Simulation summary

Cl₂HgYb (space group P-3m1) was studied in HSEsol, where its computed Eg^dir equals 2.70 eV, its density ρ equals 5.55 g/cm³ and its formation energy with respect to competing phases equals 116 meV atom⁻¹. Within r2SCAN+U, InCrO3 (space group Pnma) is found to have a net magnetic moment μ of 0.00 Bohr magnetons per atom. Within r2SCAN+rVV10, GeMn₂Se₆Ta (space group C2/m) (remark: the magnetic order is undecided) is found to have a net magnetic moment μ of 0.12 Bohr magnetons per atom. thorium oxytelluride (ThOTe) (space group P4/nmm) was studied in r2SCAN+rVV10, where its computed bandgap energy equals 0.59 eV. In the lab, ThOTe (P4/nmm) shows an optical gap of 1.45 eV (at an unstated temperature, by optical absorption, on a single crystal). V3(PO4)2 (space group P4332) was studied in r2SCAN+U, where its V/N equals 10.4 A^3/atom. Within r2SCAN+U, Cu₅Ga₆MnO₁₃ (space group P-6m2) is found to have a formation enthalpy of -1.64 eV/atom. Cu₂O₄Ti (space group C2/c) was studied in r2SCAN+U+rVV10, where its V/N equals 11.0 A^3/atom. Within DFT (r2SCAN), Co₁₃Mo₁₆Si₁₉ (space group Amm2) is found to have a density ρ of 8.09 g/cm³, a formation energy with respect to competing phases of 35 meV atom⁻¹, a cohesive energy of the solid of 5.40 eV/atom and a total DOS at the Fermi energy of 0.50 per eV per atom. Within DFT (r2SCAN), Ag₃O₃Sc (space group R-3c) is found to have a density ρ of 6.56 g/cm³, a formation energy with respect to competing phases of 61 meV atom⁻¹ and a cohesive energy of the solid of 4.45 eV/atom. AlSiTe3 (space group P-31m) was studied in SCAN, where its density ρ equals 4.83 g/cm³. Ba₄Ir₂O₁₂Ti (space group R-3m) was studied in DFT (r2SCAN), where its maximum atomic magnetic moment μ_max equals 0.97 μ_B, its magnetisation μ0M equals 0.00 T and its min(E_non-FM) − EFM equals -50 meV per magnetic atom. Within DFT (r2SCAN), CdMg₄S₅ (space group I-4m2) is found to have a density ρ of 2.65 g/cm³, a formation energy with respect to competing phases of 27 meV atom⁻¹ and a cohesive energy of the solid of 3.75 eV/atom.